Computed values

r2SCAN meta-GGA predicts that NiCu2Sn4 (R-3m) has an average volume per atom of 19.5 Å³/atom.
WC predicts that MgSc2Ir (P4/mmm) has an average volume per atom of 20.0 Å³/atom.
WC predicts that ScAlO3 (R-3c) has an average volume per atom of 9.5 Å³/atom. Experimentally, ScAlO3 (Pnma) has a volume of 9.30 Å³/atom (293 K, diffraction).
DFT (PBEsol) gives LaNiSb (P63/mmc) ((10-10) in-plane biaxial strain of +1.2%) an average volume per atom of 23.2 Å³/atom.
r2SCAN meta-GGA predicts that Ru4Ni5 (I4/m) (remark: doubtful) has an average volume per atom of 12.2 Å³/atom.
PET-MAD-S 1.6+D3(BJ) (machine-learned potential) gives InGaP2 (R3m) (38% unlike-species pairs, R3m ordering) an average volume per atom of 22.6 Å³/atom.
r2SCAN meta-GGA gives Sc6AlN7 (I4/mmm) (P = 3 GPa) an average volume per atom of 10.9 Å³/atom.
rev-vdW-DF2 gives Sn2Re2Se5Te3 (P3m1) an average volume per atom of 25.0 Å³/atom.